Task: estimate the r²SCAN result for WNb12TlO33 (Pmmm, No. 47).
Answer: D_calc 4.72 g/cm³, E_hull (compound itself excluded from the hull) 36 meV per atom, E_coh per atom 6.60 eV atom⁻¹ and N(EF) 0.05 per eV per atom

In experiments on La2O3 (P-3m1), the density is 6.51 g/cm³ (theoretical full density) and the cohesive energy is 7.03 eV per atom (with the zero-point motion left in, extrapolated to 0 K, from enthalpies of formation and atomisation).
Q: What does r²SCAN give for La2O3 (R-3m, No. 166)?
A: The D_calc is 6.59 g/cm³, the E_hull (compound itself excluded from the hull) is 28 meV per atom and the E_coh per atom is 6.93 eV atom⁻¹.

Task: estimate the r²SCAN+rVV10 result for GaAlSb2 (I-42d).
Answer: D_calc 4.90 g/cm³, E_hull (compound itself excluded from the hull) 3 meV per atom and E_coh per atom 3.31 eV atom⁻¹

Task: estimate the r²SCAN result for BaK2GeTe4 (P-421c, No. 114).
Answer: D_calc 4.43 g/cm³, E_hull (compound itself excluded from the hull) 23 meV per atom and E_coh per atom 3.17 eV atom⁻¹

Q: What does r²SCAN give for NbZr3C4 (R-3m, No. 166)?
A: The D_calc is 6.85 g/cm³, the E_hull (compound itself excluded from the hull) is 7 meV per atom, the E_coh per atom is 7.67 eV atom⁻¹ and the N(EF) is 0.25 per eV per atom.

Q: What does r²SCAN give for ordered Ga0.5Al0.5Te (C2/c, No. 15)?
A: The D_calc is 4.39 g/cm³, the E_hull (compound itself excluded from the hull) is 143 meV per atom and the E_coh per atom is 3.07 eV atom⁻¹.

Q: What does r²SCAN give for SnTa6C5 (P63/mmc, No. 194)?
A: The D_calc is 13.91 g/cm³, the E_coh per atom is 8.01 eV atom⁻¹ and the N(EF) is 0.386 per eV per atom.

In the lab, CdSnAs2 (I-42d) shows a density of 5.72 g/cm³ (chalcopyrite).
Q: What does r²SCAN+rVV10 give for chalcopyrite CdSnAs2 (I-42d)?
A: The D_calc is 5.65 g/cm³, the E_hull (compound itself excluded from the hull) is -52 meV per atom and the E_coh per atom is 2.91 eV atom⁻¹.

Q: What does r²SCAN+rVV10 give for ZnMgBaSe3 (Cmcm, No. 63)?
A: The D_calc is 5.18 g/cm³, the E_hull (compound itself excluded from the hull) is 21 meV per atom and the E_coh per atom is 3.85 eV atom⁻¹.

Q: What does r²SCAN give for CaGa2O4 (Pna21)?
A: The D_calc is 4.44 g/cm³, the E_hull (compound itself excluded from the hull) is -2 meV per atom and the E_coh per atom is 5.19 eV atom⁻¹.

Task: estimate the r²SCAN result for Hf4RbN5 (R-3m, No. 166).
Answer: D_calc 10.88 g/cm³, E_hull (compound itself excluded from the hull) 22 meV per atom, E_coh per atom 6.70 eV atom⁻¹ and N(EF) 0.06 per eV per atom

Q: What does r²SCAN give for Nb12TaNaO33 (Pmmm, No. 47)?
A: The D_calc is 4.26 g/cm³, the E_hull (compound itself excluded from the hull) is 32 meV per atom and the E_coh per atom is 6.69 eV atom⁻¹.

Task: estimate the r²SCAN result for Nb6Ca5NaO19 (C2, No. 5).
Answer: D_calc 4.45 g/cm³, E_hull (compound itself excluded from the hull) 34 meV per atom, E_coh per atom 6.42 eV atom⁻¹ and N(EF) 0.15 per eV per atom

Measurements on WO3 (P21/c) find a density of 7.16 g/cm³.
Task: estimate the r²SCAN+U result for WO3 (Pnma, No. 62).
Answer: D_calc 7.46 g/cm³ and E_hull (compound itself excluded from the hull) 82 meV per atom

Q: What does r²SCAN give for Zr2SrN3 (P63/mmc, No. 194)?
A: The D_calc is 6.25 g/cm³, the E_hull (compound itself excluded from the hull) is 114 meV per atom, the E_coh per atom is 6.18 eV atom⁻¹ and the N(EF) is 0.29 per eV per atom.

Q: What does r²SCAN+rVV10 give for Sn4Cu5Sb2 (P-3m1, No. 164)?
A: The D_calc is 8.04 g/cm³, the E_coh per atom is 3.62 eV atom⁻¹ and the N(EF) is 0.38 per eV per atom.

Q: What does r²SCAN give for tetragonal RuNb?
A: The D_calc is 10.19 g/cm³, the E_coh per atom is 6.58 eV atom⁻¹ and the N(EF) is 1.14 per eV per atom.

Q: What does optB86b-vdW give for Pa2ThTe9 (P-1, No. 2)?
A: The D_calc is 7.85 g/cm³ and the N(EF) is 0.222 per eV per atom.

Task: estimate the r²SCAN result for FeCo3 (Fm-3m).
Answer: D_calc 8.64 g/cm³, E_hull (compound itself excluded from the hull) 29 meV per atom, E_coh per atom 4.79 eV atom⁻¹ and N(EF) 0.89 per eV per atom

Q: What does r²SCAN give for Ba3Sr3Lu2Ir2O12 (R32)?
A: The D_calc is 7.97 g/cm³, the E_hull (compound itself excluded from the hull) is 36 meV per atom and the E_coh per atom is 5.81 eV atom⁻¹.

Task: estimate the r²SCAN result for double perovskite TiMgLa2O6.
Answer: D_calc 6.06 g/cm³, E_hull (compound itself excluded from the hull) -29 meV per atom and E_coh per atom 6.70 eV atom⁻¹

Task: estimate the r²SCAN+rVV10 result for CuMo3Te6 (P3m1).
Answer: D_calc 7.66 g/cm³, E_hull (compound itself excluded from the hull) 156 meV per atom, E_coh per atom 3.84 eV atom⁻¹ and N(EF) 0.37 per eV per atom

Q: What does r²SCAN+rVV10 give for ordered Sb2Se2.25S0.75 (P-1, No. 2)?
A: The D_calc is 5.44 g/cm³, the E_hull (compound itself excluded from the hull) is 3 meV per atom and the E_coh per atom is 3.09 eV atom⁻¹.

Task: estimate the r²SCAN result for Zn2CuNi (Fm-3m, No. 225).
Answer: D_calc 8.76 g/cm³, E_hull (compound itself excluded from the hull) 13 meV per atom, E_coh per atom 3.04 eV atom⁻¹ and N(EF) 0.37 per eV per atom